{"formula": "Nb5Pb", "sg": "No. 65", "case": "(010)-plane biaxial strain: -1%", "xc": "r²SCAN", "volume per atom [A^3/atom]": 18.7}
{"formula": "O8Pd2PtZn2", "sg": "No. 12", "xc": "PBEsol", "volume per atom [A^3/atom]": 11.3}
{"formula": "Mo2NbS3Se3", "sg": "No. 156", "xc": "GFN1-xTB (tight binding)", "remark": "doubtful: it relaxed to a cell whose proportions differ from the given one's by over 8%", "volume per atom [A^3/atom]": 17.9}
{"formula": "C23H12F3NO6S4", "sg": "No. 2", "xc": "rVV10", "volume per atom [A^3/atom]": 11.1, "expt.": "volume = 12.19 Å³/atom (300 K, diffraction)"}